Simulation summary

LDA gives B2 CoGa (space group Pm-3m) (fixed CoAl cell) a DOS near E_F (about ±0.2 eV) of 0.572 states/eV per atom, a mean carrier speed at the Fermi energy of 2.906 10⁵ m/s and a largest local spin magnetic moment μ_spin of 0.000 Bohr magnetons.
PBE predicts that InGaN2 (indium gallium nitride) (space group P-4m2) (-1% biaxial strain parallel to (110)) has a V/N of 13.7 Å^3/atom.
PBEsol gives Al (space group Fm-3m) (at 2.5 GPa) a DOS near E_F (about ±0.2 eV) of 0.375 states/eV per atom, a mean carrier speed at the Fermi energy of 14.86 10⁵ m/s, a Voigt–Reuss–Hill shear modulus of 39.96 GPa, a VRH-averaged elastic modulus E of 105.0 GPa, a C11 of 138.3 GPa and a C12 of 71.45 GPa. In experiments on Al (Fm-3m) at ambient pressure, the shear modulus is 26 GPa (bulk). In experiments on Al (fcc, Fm-3m) at ambient pressure, the Young's modulus is 70.6 GPa (293 K), the C11 is 107 GPa (single crystal) and the C12 is 62.2 GPa (single crystal, 298 K).
PBEsol predicts that wurtzite beryllium oxide (space group P63mc) (pressure: 6 GPa) has a relative volume change of -2.596 %.
PBEsol gives wurtzite ZnO (space group P63mc) (+2% uniaxial strain along [0001]) a lowest optical phonon frequency at Γ (imaginary shown as negative) of 93.73 1/cm, a mean phonon thermal conductivity κ_ph at a temperature of 300 K of 47.96 W/m-K, a lattice thermal conductivity perpendicular to the c axis at 300 K of 45.13 W/m-K, a c-axis lattice thermal conductivity at 300 K of 53.61 W/m-K and an isotropic average of the lattice thermal conductivity tensor at 300 K in the absence of isotopic disorder of 53.13 W/m-K. Measurements on unstrained ZnO (P63mc) find a thermal conductivity of 54 W/(m K) (single crystal, along c, 300 K). Measurements on unstrained ZnO (hexagonal, P63mc) find a thermal conductivity of 54 W/(m K) (300 K, mean over crystal axes). Measurements on unstrained ZnO (wurtzite, P63mc) find a thermal conductivity of 60 W/(m K) (in the basal plane).
r2SCAN gives Cu3OI (space group Pm-3m) (remark: doubtful: it includes the strain energy of another functional's geometry) a formation energy per atom of -0.06 eV atom⁻¹.
PBEsol predicts that the Mo-Rh compound Mo3Rh (space group P-6m2) has a V/N of 14.9 Å^3/atom.
PBEsol predicts that epsilon-zirconium dihydride (space group I4/mmm) has a ρλ perpendicular to the c-axis of 20.30 10⁻¹⁶ Ω m² and a (ρλ)_c of 17.80 10⁻¹⁶ Ω m².
PBEsol gives fluorite-type PtAl2 (space group Fm-3m) (at 3 GPa) a lowest optical phonon frequency at Γ (imaginary shown as negative) of 249.0 1/cm, an EPC constant λ of 0.400 and an electronic mean free path at T = 300 K of 13.70 nm.
r²SCAN+D4 predicts that the Li-Ag compound Li3Ag (space group Pm-3m) has a V/N of 16.6 Å^3/atom.
PBEsol predicts that cubic boron arsenide (space group F-43m) (+1.2% biaxial strain parallel to (111)) has a lowest optical phonon frequency at Γ (imaginary shown as negative) of 675.4 1/cm, a mean phonon thermal conductivity κ_ph at a temperature of 300 K of 1157 W/m-K, a lattice thermal conductivity perpendicular to the c axis at 300 K of 1146 W/m-K, a c-axis lattice thermal conductivity at 300 K of 1178 W/m-K and an isotropic average of the lattice thermal conductivity tensor at 300 K in the absence of isotopic disorder of 1326 W/m-K. As measured, BAs (zincblende, F-43m) has a thermal conductivity of 1000 W/(m K) (single crystal, grown by chemical vapor transport). As measured, unstrained BAs (F-43m) has a thermal conductivity of 1500 W/(m K) (295 K, nanosecond TDTR). As measured, unstrained BAs (zincblende, F-43m) has a thermal conductivity of 1300 W/(m K) (single crystal, 298 K, nearly defect-free).
PBEsol predicts that zeta′-Au5Sn has a DOS near E_F (about ±0.2 eV) of 0.271 states/eV per atom, a polarization-averaged intraband plasma energy of 6.266 eV, a Drude plasma frequency for light polarized in the basal plane of 6.582 eV, a Drude ħω_p (c-axis component) of 5.580 eV, a mean ρ_0 × λ over crystal directions of 12.50 10⁻¹⁶ Ω m² and a ρλ perpendicular to the c-axis of 11.13 10⁻¹⁶ Ω m².
PET-OMat-S (machine-learned potential) gives InB2P2As (space group P3m1) a V/N of 16.5 Å^3/atom.
PBEsol gives MoH2 (space group I4/mmm) (on the lattice of TiH2) a resistivity ρ at 300 K of 22.8 μΩ cm.
r2SCAN gives TiMoC (titanium molybdenum carbide) (space group I-4m2) a formation energy per atom of -0.47 eV atom⁻¹.
PBEsol predicts that ZrSi2 (space group Cmcm) has a DOS near E_F (about ±0.2 eV) of 0.231 states/eV per atom, a Voigt–Reuss–Hill shear modulus of 103.0 GPa, a VRH-averaged elastic modulus E of 246.4 GPa, a VRH Poisson's ratio of 0.197, a polycrystalline longitudinal elastic wave velocity v_l of 7.389 km s⁻¹ and a transverse acoustic velocity v_T in polycrystalline form of 4.541 km s⁻¹. When it is measured, the Young's modulus is 262.82 GPa (293 K) and the Poisson's ratio is 0.22.